DFT results

crystal & symmetry & system & experiment & functional & remark & result \\
\hline
monoclinic La$_2$Mo$_4$O$_{15}$ & P2$_1$/c, No. 14 & biaxial ε$_∥$ = +1%, (001) plane & - & PBEsol & - & average volume per atom 14.7 Å³/atom \\
orthorhombic Hf$_2$N$_2$Se & Immm, No. 71 & - & - & optB86b-vdW & - & longitudinal wave speed c$_L$ in a polycrystal 4.949 km s⁻¹; v$_t$ (polycrystal) 2.651 km s⁻¹; θ$_D$^el 340.3 K \\
trigonal PbTiAs$_2$O$_8$ & P$\bar{3}$, No. 147 & - & - & TASK & doubtful & average electron effective mass 2.51 m0 \\
trigonal CsMnFeO$_6$ & P$\bar{3}$1m, No. 162 & - & - & r2SCAN & not the ground state & DOS within ~0.4 eV of E$_F$ 0.400 states/eV per atom; spin polarization around the Fermi energy 73.86 %; largest atomic spin magnetic moment 2.346 μ_B \\
orthorhombic HfPd & Pmma, No. 51 & - & - & LDA & doubtful: it relaxed to a cell whose proportions differ from the given one's by over 8% & computed electronic band gap 0.00 eV \\
tetragonal Sc$_2$Ag$_2$Cu$_2$InGa & P$\bar{4}$m2, No. 115 & - & - & PBEsol & doubtful & isotropic shear modulus μ (Hill approximation) 33.92 GPa; Young's modulus E in the Hill approximation 92.14 GPa; ν$_{VRH}$ 0.358; longitudinal wave speed c$_L$ in a polycrystal 4.447 km s⁻¹; v$_t$ (polycrystal) 2.090 km s⁻¹; θ$_D$^el 275.1 K \\
tetragonal Ba$_3$Ni$_2$O$_6$ & I4/mmm, No. 139 & - & - & HLE17 & - & DOS within ~0.4 eV of E$_F$ 0.576 states/eV per atom; spin polarization around the Fermi energy 24.43 %; largest atomic spin magnetic moment 0.952 μ_B \\
tetragonal Ir$_8$Li$_3$ZnGe$_4$ & I4/mmm, No. 139 & - & - & r2SCAN & - & lowest zone-center optical phonon frequency (negative if imaginary) 77.44 cm⁻¹ \\
Ru4CoPt3Al8 & I4/mmm & - & - & r2SCAN & - & DOS within ~0.4 eV of E$_F$ 0.173 states/eV per atom \\
trigonal MnNiS$_2$O$_8$ & P$\bar{3}$m1, No. 164 & - & - & PBEsol+U & - & net spin moment 0.58 Bohr magnetons per atom \\
tetragonal ZrMnGe & I4/mmm, No. 139 & uniaxially strained by +0.75% along [001] & - & LDA & - & net spin moment 0.39 Bohr magnetons per atom \\
tetragonal Nb$_4$MoGa & P4/mcc, No. 124 & - & - & PBEsol & - & DOS within ~0.4 eV of E$_F$ 1.089 states/eV per atom \\
ThCr2Si2-type BaPd$_2$As$_2$ & I4/mmm, No. 139 & 4.5 GPa & - & PBEsol & without LO-TO splitting & highest Γ-point phonon frequency 198 cm⁻¹ \\
CaAg2S2 & P-3m1 & - & - & WC+SOC & - & average electron effective mass 0.14 m0 \\
cubic Li$_2$PdIn & F$\bar{4}$3m, No. 216 & - & - & vdW-DF-cx & - & DOS within ~0.2 eV of E$_F$ 0.376 states/eV per atom; mean Fermi velocity ⟨v$_F$⟩ 8.806 10⁵ m/s; isotropic shear modulus μ (Hill approximation) 21.92 GPa; Young's modulus E in the Hill approximation 59.06 GPa; C$_{11}$ 74.59 GPa; C$_{12}$ 59.36 GPa \\
Co2AlSi2 & P-3m1 & - & - & LDA & - & average volume per atom 11.8 Å³/atom \\
trigonal B$_4$NAsSb$_2$ & P3m1, No. 156 & - & - & OFR2 & doubtful: it includes the strain energy of another functional's geometry & formation energy 0.48 eV per atom \\
tetragonal PuPt$_2$Si$_2$ & P4/nmm, No. 129 & biaxial ε$_∥$ = +1%, (001) plane & - & PBEsol & not the ground state & net spin moment 1.07 Bohr magnetons per atom \\
rhombohedral LaRu$_2$FeO$_6$ & R3, No. 146 & (0001) biaxial strain, ε$_∥$ = +2.4%, ε$_⊥$ = 0 & - & HSE06 & - & largest atomic spin magnetic moment 4.112 μ_B \\
monoclinic Rb$_2$GeBr$_3$Cl$_2$I & Cm, No. 8 & 50% unlike-species pairs, Cm ordering & - & PBEsol & - & onset of the high-absorption region (α ≥ 10/μm) 4.739 eV; optical reflectance for 589 nm light 11.73 %; n(589 nm) 1.978; imaginary refractive index (589 nm) 0.308; n(193 nm) 2.252; imaginary refractive index (193 nm) 1.044 \\
cubic Na$_2$O & Fd$\bar{3}$m, No. 227 & - & Na2O (Fm-3m): volume 14.25 Å³/atom (diffraction) & HSE06 & - & average volume per atom 40.7 Å³/atom \\
orthorhombic Ta$_2$NbB$_4$ & Immm, No. 71 & - & - & PBEsol+DMFT & - & maximum PM-phase persistent d-shell moment 0.047 μ_B; largest instantaneous d-shell moment m$_{inst}$ 1.669 μ_B; quasiparticle mass enhancement 1/Z 1.022 \\
monoclinic IrPb$_2$ & C2/m, No. 12 & - & - & TM & - & computed electronic band gap 0.00 eV \\
orthorhombic Nb$_3$VO$_8$ & Pmmm, No. 47 & uniaxially strained by -1.6% along [100] & - & PBEsol & doubtful & E(ε) − E(0) 1.853 meV atom⁻¹; uniaxial stress σ (positive in tension) -3.501 GPa \\